Calculated properties

Within HSE06+D3, PtO2 [R-3m] is found to have a computed band gap of 3.10 eV. Experiment gives PtO2 (P-3m1) a band gap of 1.3 eV (film, optical).
ZrSc2Pt3Pd3In3 [Imm2] (+2% biaxial strain in the (100) plane) was studied in hybrid DFT (HSE06), where its computed band gap equals 0.00 eV.
NiCu2Al [F-43m] was studied in AM05, where its computed band gap equals 0.00 eV.
Within LDA (VWN), NbSe4Zr [P2/m] is found to have a computed band gap of 0.00 eV.
AgGeO4Sc [I-4] was studied in hybrid DFT (HSE06), where its computed band gap equals 3.66 eV.
Within HSE06+D3(BJ), ZrTe2 (zirconium ditelluride) [R-3m] (under biaxial strain of +1% in the (0001) plane) is found to have a computed band gap of 0.00 eV.
Within DFT-PBEsol, CoRhAg2Te8 [C2/m] is found to have a computed band gap of 0.00 eV.
Mg2N2Zn [I4/mmm] (at 4 gigapascals) was studied in LC-ωPBE, where its computed band gap equals 6.11 eV.
Within hybrid DFT (HSE06), AgGe2H6Na [Pm] is found to have a computed band gap of 2.59 eV.
Within hybrid DFT (HSE06), AlBNAs [Pmm2] (on the lattice of AlBNP) is found to have a computed band gap of 0.00 eV.
Within hybrid DFT (HSE06), zinc-blende GaAs [F-43m] (+2.4% uniaxial strain along [111]) is found to have a computed band gap of 1.16 eV. In the lab, unstrained GaAs (cubic, F-43m) shows a band gap of 1.42 eV (direct).
CsH2KS2 [Pm] (under biaxial strain of -2% in the (100) plane) was studied in optB88-vdW, where its computed band gap equals 2.95 eV.
Within hybrid DFT (HSE06), Cd2SSe [I-42d] is found to have a computed band gap of 1.75 eV.
Within DFT-PBEsol, BaSrMgAs2 [Cmc21] (at 2 GPa) is found to have a computed band gap of 0.76 eV.
TlSeO3F [P21/m] was studied in DFT-PBEsol, where its computed band gap equals 1.46 eV.
Au2Ge2TiY [P3m1] was studied in DFT (r2SCAN), where its computed band gap equals 0.00 eV.
Within evGW0@r2SCAN, thortveitite (Sc2Si2O7) [C2/m] is found to have a computed band gap of 8.04 eV.
Within SCAN+rVV10, BaCaCdZn [F-43m] is found to have a computed band gap of 0.00 eV.
Within PBEsol+DMFT, Co2GaY3 [P4/mmm] (under biaxial strain of -2.25% in the (001) plane) is found to have a computed band gap of 0.00 eV.
N2Nb3 [R-3c] was studied in hybrid DFT (HSE06), where its computed band gap equals 0.00 eV.
AuCu2Sn [Amm2] was studied in DFT-PBEsol, where its computed band gap equals 0.00 eV.
AlB2-type scandium diboride [P6/mmm] (-1.5% axial strain in the [0001] direction) was studied in OFR2, where its computed band gap equals 0.00 eV. Experiment gives unstrained ScB2 (P6/mmm) a band gap of 0 eV (a metal, no gap).
Within HSE12s, As2Mg2Zn [P3m1] (under biaxial strain of -0.75% in the (0001) plane) is found to have a computed band gap of 1.19 eV.
CaCu2SSe3Sn [Cm] was studied in TASK, where its computed band gap equals 1.17 eV.
Within HISS, BiInSb2Se6 [Imm2] is found to have a computed band gap of 0.00 eV.
Al4C2SSe [I-4] (+5.4% shear strain between [100] and [001]) was studied in DFT (LDA), where its computed band gap equals 1.22 eV.
Within hybrid DFT (HSE06), LaLu2Ga2 [I4/mmm] is found to have a computed band gap of 0.00 eV.
Within hybrid DFT (HSE06), Bi4Se7Sn [P-3m1] is found to have a computed band gap of 0.73 eV.
Ba5CaO2Si2 [Imm2] was studied in HLE16, where its computed band gap equals 0.35 eV.
BaCs2Se4Zn2 [C2/m] was studied in DFT-PBEsol, where its computed band gap equals 1.67 eV.
Within hybrid DFT (HSE06), SbSr [P63/mmc] (same cell size and shape as CaSb) is found to have a computed band gap of 0.00 eV.
Al4AsP3 [Amm2] (same cell size and shape as Ga4P3As) was studied in DFT-PBEsol, where its computed band gap equals 1.17 eV.